Compound	Space group	System	Theory	Remark	Result	measured
Pt10Mn2AsP	No. 139	ferromagnetic	LDA	doubtful: it includes the strain energy of another functional's geometry	ΔEf -0.26 eV per atom	-
germanium(IV) bromide	No. 121	6 GPa	TASK	-	me* 0.72 mₑ	-
La4SnPbO10	P2/m	+4.5% uniaxial strain along [010]	LDA	-	me* 0.33 mₑ	-
AlFe3Mn2S8	No. 166	-	GGA-PBEsol	-	V/N 15.7 A^3/atom	-
Cd2BaP2	No. 164	(11-20) plane strained biaxially by -3%	r²SCAN	without LO-TO splitting	highest optical phonon frequency at Γ 277 cm^-1	unstrained Cd2BaP2 (P-3m1): highest zone-centre phonon 262 cm⁻¹ (powder, Raman)
Bi3Ga3Au4	No. 156	-	revTPSS	-	calculated band gap Eg 0.00 eV	-
Sn3Ge2Si7	No. 156	-	PET-OMat-S (machine-learned potential)	-	single-crystal elastic constant C44 37.34 GPa; isotropic Poisson ratio (VRH) 0.234; theoretical Vickers hardness (Hv, empirical model) 6.149 GPa; aggregate compressional wave velocity VP 5.462 km s⁻¹; vt (polycrystal) 3.219 km s⁻¹; Debye temperature derived from elastic moduli 365.3 K	-
RuTaP	No. 62	-	r²SCAN	-	ΔEf -0.83 eV per atom	-
ordered CdSe0.2Te0.8	No. 82	-	HSE06@PBE	-	calculated band gap Eg 1.38 eV	CdSe0.2Te0.8 (alloy, F-43m): band gap 1.43 eV (photoluminescence)
HgZn4SeTe4	No. 1	(001) plane strained biaxially by +0.8%	vdW-DF-cx	-	me* 0.06 mₑ	-
CaAu3Ga	I4mm	on the lattice of SrAu3Ga	GGA-PBEsol	-	density of states within about 0.2 eV of the Fermi energy 0.415 states/eV per atom	-
MgBa5	No. 12	-	r²SCAN+D3(BJ)	-	V/N 56.1 A^3/atom	-
CuAg2Co2	No. 160	-	MACE-MPA-0 (machine-learned potential)	-	bulk modulus B0 127 GPa	-
Sn6H18F2N2Pd	No. 12	1.5 GPa	rVV10	-	V/N 13.2 A^3/atom	-
W2NbTa3C3	No. 156	-	WC	-	density of states within about 0.2 eV of the Fermi energy 0.356 states/eV per atom	-
FeAl	Pm-3m	-0.8% biaxial strain in the (111) plane	r²SCAN	doubtful: the cell's symmetry or starting geometry may have kept it from a lower structure	V/N 12.6 A^3/atom	unstrained FeAl (Pm-3m): volume 12.32 Å³/atom (diffraction)
V2N	P42/mnm	-	AM05	-	density of states within about 0.2 eV of the Fermi energy 0.855 states/eV per atom	-
GaAuSTe	No. 156	-	rev-vdW-DF2	-	V/N 26.0 A^3/atom	-
CuPbSbTe3	No. 11	-	HSE	-	V/N 30.3 A^3/atom	-
Cu5Co2Al	No. 12	-	GGA-PBEsol	-	avg. NN distance at the Co site (12 neighbors) 2.521 Å	-
SbSe	No. 44	(010) plane strained biaxially by -4.5%	LAK	-	density of states within about 0.2 eV of the Fermi energy 0.092 states/eV per atom	-
TaCo2Ni	I-4m2	+4.5% shear strain between [100] and [001]	HSE	-	density of states within about 0.2 eV of the Fermi energy 0.327 states/eV per atom; spin polarization ratio near the Fermi energy -16.96 %; max. atomic spin moment ms 2.017 μ_B; strain energy per atom 10.45 meV per atom; shearing stress (τ) 5.883 GPa	-
cadmium(II) telluride	No. 181	-	Stillinger-Weber (force field)	-	isotropic shear modulus μ (Hill approximation) 8.57 GPa; Hill-averaged Young's modulus 24.19 GPa; single-crystal elastic constant C11 55.51 GPa; single-crystal elastic constant C12 34.68 GPa; single-crystal elastic constant C13 39.59 GPa; single-crystal elastic constant C33 72.62 GPa	CdTe (F-43m): shear modulus 14 GPa (polycrystal, 298 K), Young's modulus 38.4 GPa
magnesium diphosphate	No. 14	in the unit cell of Fe2P2O7	PBEsol+U	-	me* 0.45 mₑ	-
AlCuAgMn	No. 216	(001) plane strained biaxially by -2%	GGA-PBEsol	-	local orbital moment on the most magnetic species 0.002 μ_B; strain energy per atom 0.330 meV per atom; mean in-plane stress (negative in compression) -0.418 GPa	-
SnGe	Amm2	-	PET-OMAD-S (machine-learned potential)	-	V/N 22.7 A^3/atom	-
ZnPd3Sr2Ge4	No. 115	+1% [001] uniaxial strain	r²SCAN+SOC	-	V/N 19.9 A^3/atom	-
Ag2Sb2SeS5	No. 8	-	rMS-RPBEl	-	density of states within about 0.2 eV of the Fermi energy 0.476 states/eV per atom	-
KIrS2	P-3m1	-	r²SCAN+D3(BJ)	without LO-TO splitting	highest optical phonon frequency at Γ 352 cm^-1	-
PtCoGeSi	No. 26	-	LDA	-	ΔEf -0.60 eV per atom	-
HfNbCPb	No. 164	-	PET-OMAD-S (machine-learned potential)	-	isotropic shear modulus μ (Hill approximation) 67.65 GPa; Hill-averaged Young's modulus 173.2 GPa; single-crystal elastic constant C11 227.9 GPa; single-crystal elastic constant C12 76.95 GPa; single-crystal elastic constant C13 92.69 GPa; single-crystal elastic constant C33 201.8 GPa	-
α-Al4SiC4	-	4.5 GPa	B1WC	-	calculated band gap Eg 2.05 eV	Al4SiC4 (hexagonal wurtzite-type Al4SiC4, P63mc) at ambient pressure: band gap 2.5 eV (phase modulated spectroscopic ellipsometry)